Calculated properties

ordered Cd0.25Zn0.75S, (11-20)-oriented film, roughly 8 angstroms thick, using the ordered phase's crystallographic axes by HSE06@PBE -> calculated E_gap 3.31 eV
orthorhombic Co2Ni2As3P (space group Pmm2) by LAK -> calculated E_gap 0.00 eV
HfIr3Rh3As4 (space group Amm2) by DFT-r2SCAN -> calculated E_gap 0.00 eV
tetradymite-type Sb2SeTe2, 2D sheet, number of layers: 2 by DFT-HSE06 -> calculated E_gap 0.63 eV; vs expt.: bulk Sb2SeTe2 (R-3m): band gap = 0.34 eV (296 K, optical transmission)
orthorhombic Ga2AlP3(010) (space group Imm2), t_film = 17.5 Å by DFT-PBE -> calculated E_gap 1.14 eV
antifluorite Mg2Sn(110) (space group Fm-3m), t_film = 11.9 Å by DFT-PBEsol -> calculated E_gap 0.00 eV; vs expt.: bulk Mg2Sn (Fm-3m): band gap = 0.33 eV (0 K, indirect)
Rh2O3(II)-type In2O3(100), t_film = 16.0 Å by DFT-PBEsol -> calculated E_gap 0.92 eV; vs expt.: In2O3 (Ia-3): optical gap = 3.75 eV (undoped)
Sr2CaF6 (space group P-3m1), (11-20) surface, 7.9 Å film by DFT (LDA) -> calculated E_gap 5.79 eV